| Compound | Space group | Case | observed | Method | Remark | Result |
|---|---|---|---|---|---|---|
| RuCoAl | Cmcm | +1% biaxial strain in the (001) plane | - | PBEsol | - | average volume per atom 12.7 Å3/atom |
| Ti3HfSi3Ge | Pm | - | - | PBE | - | heat of formation -0.72 eV atom⁻¹ |
| VLiK2S4 | Fddd | - | - | r2SCAN+rVV10 | - | directional harmonic mean hole mass ⟨1/mh*⟩⁻¹ 1.614 m_e |
| AlGaInP3 | P63mc | - | - | r2SCAN | - | average volume per atom 22.1 Å3/atom |
| Ir5La | P6/mmm | - | volume = 17.68 Å³/atom (diffraction) | SevenNet-0 (machine-learned potential) | - | average volume per atom 18.2 Å3/atom |
| Sr2GaTaO6 (strontium gallium tantalate) | I4/m | uniaxially strained by -2% along [001] | - | HSE06@PBE | - | computed band gap 6.03 eV |
| GeOSe | P4/nmm | at the lattice parameters of ZrOSe | - | RPBE | - | electronic density of states near the Fermi level (within about 0.2 eV) 0.491 states/eV per atom |
| HgCd2S2Se | Imm2 | - | - | PBE | doubtful: the gap is so narrow that the bands may be inverted | electron band mass 0.04 m_e |
| Ca2H2ClBr | P4mm | -3% biaxial strain parallel to (001) | - | PBE+D3(BJ) | without LO-TO splitting | maximum zone-center phonon frequency (no LO-TO splitting) 1073 1/cm |
| In4BaSi3 | P4/mmm | - | - | PBE | without LO-TO splitting | maximum zone-center phonon frequency (no LO-TO splitting) 339 1/cm |
| AlGa4InP6 | P3m1 | - | - | r2SCAN | - | average volume per atom 21.2 Å3/atom |
| MgZn7O8 | P3m1 | -1% biaxial strain in the (0001) plane | - | PBEsol | - | electron band mass 0.17 m_e |
| VTi2HfO8 | Cm | -3% biaxial strain parallel to (001) | - | PBE | - | magnetic moment 0.08 μB/atom |
| GaAs (gallium arsenide) | P63mc | at the lattice parameters of InAs | unstrained GaAs (F-43m): Young's modulus = 119 GPa (single crystal); unstrained GaAs (zincblende, F-43m): shear modulus = 48.8 GPa (isotropic polycrystal average) | GFN1-xTB (tight binding) | - | shear modulus (VRH average) 22.94 GPa; polycrystalline Young's modulus (Hill) 53.02 GPa; C11 58.12 GPa; C12 12.04 GPa; C13 6.99 GPa; C33 62.57 GPa |
| body-centered cubic cobalt | - | - | saturation moment per atom = 1.41 μB (bcc) | rSCAN | - | magnetic moment 1.91 μB/atom |
| Ti2W2Si3Ge | Pmm2 | (010) in-plane biaxial strain of +2%, no out-of-plane cell relaxation | - | PBEsol | - | average nearest-neighbour interatomic distance 2.619 Å; smallest first-neighbour distance of titanium 2.624 Å; maximum first-shell bond length around titanium 3.102 Å |
| LaGdO3 (lanthanum gadolinium oxide) | P3m1 | +1% biaxial strain parallel to (0001) | - | PBE | - | computed band gap 3.14 eV |
| Ga3Al3P2As4 | P3m1 | +2.25% shear strain between [1-100] and [0001] | - | PBEsol | doubtful | electron band mass 0.10 m_e |
| orthorhombic strontium stannate | Pnma | - | - | r2SCAN | doubtful | directional harmonic mean hole mass ⟨1/mh*⟩⁻¹ 1.877 m_e |
| ordered Hf0.25Ti0.75O2 | C222 | -1.5% biaxial strain parallel to (100) | - | PBEsol | - | lattice parameter a 5.505 Å; cell length b 9.704 Å; unit cell dimension c 5.338 Å; theoretical density 5.242 g/cm3; average nearest-neighbour interatomic distance 1.938 Å; smallest first-neighbour distance of oxygen 1.909 Å |
| WReO6 | P4/mmm | - | - | r2SCAN | doubtful: it includes the strain energy of another functional's geometry | heat of formation -1.94 eV atom⁻¹ |
| GaAlB2N4 | Amm2 | - | - | LDA | doubtful: it includes the strain energy of another functional's geometry | heat of formation -1.08 eV atom⁻¹ |
| W3Mo5N8 | P-3m1 | -2% biaxial strain in the (0001) plane | - | r2SCAN | - | lattice parameter a 2.793 Å; unit cell dimension c 23.22 Å; theoretical density 12.10 g/cm3; average nearest-neighbour interatomic distance 2.144 Å; smallest first-neighbour distance of tungsten 2.114 Å; maximum first-shell bond length around tungsten 2.205 Å |
| PbSi2C2Sn | P3m1 | - | - | rev-vdW-DF2 | - | electronic density of states near the Fermi level (within about 0.2 eV) 0.291 states/eV per atom |
| Mg2SrP2 | P-3m1 | - | - | PBE | without LO-TO splitting | maximum zone-center phonon frequency (no LO-TO splitting) 302 1/cm |
| NiSr2TeO6 | I4/m | - | NiSr2TeO6 (C2/m): volume = 12.33 Å³/atom (diffraction) | PET-OMat-S (machine-learned potential) | not the ground state | average volume per atom 12.8 Å3/atom |
| Sb2OSe2 | P4/nmm | -2% uniaxial strain along [100] | - | PBE+D3(BJ) | - | unit cell dimension c 14.10 Å; theoretical density 6.374 g/cm3; average nearest-neighbour interatomic distance 2.504 Å; smallest first-neighbour distance of oxygen 2.291 Å; maximum first-shell bond length around oxygen 2.332 Å; mean ε_trans 0.758 % |
| AlGa2Sb3 | P3m1 | - | - | RPBE | - | shear modulus (VRH average) 26.63 GPa; polycrystalline Young's modulus (Hill) 65.68 GPa; C11 80.77 GPa; C12 23.40 GPa; C13 17.99 GPa; C33 89.00 GPa |
| InNaF4 | R-3m | - | - | PBE | - | directional harmonic mean hole mass ⟨1/mh*⟩⁻¹ 4.535 m_e; shear modulus (VRH average) 22.42 GPa; polycrystalline Young's modulus (Hill) 59.27 GPa; C11 105.0 GPa; C12 61.02 GPa |
| GeSiN2O | Cm | uniaxially strained by -0.5% along [100] | - | HSE06@PBE | - | computed band gap 4.94 eV |
| cubic perovskite NbSrO3 | - | - | - | PBE | - | minimum optical phonon frequency ω_min at the Γ point (imaginary modes negative) 85.63 1/cm |
| Co2Ni3Si10 | R-3m | +1% uniaxial strain along [0001] | - | LDA | - | average volume per atom 12.5 Å3/atom |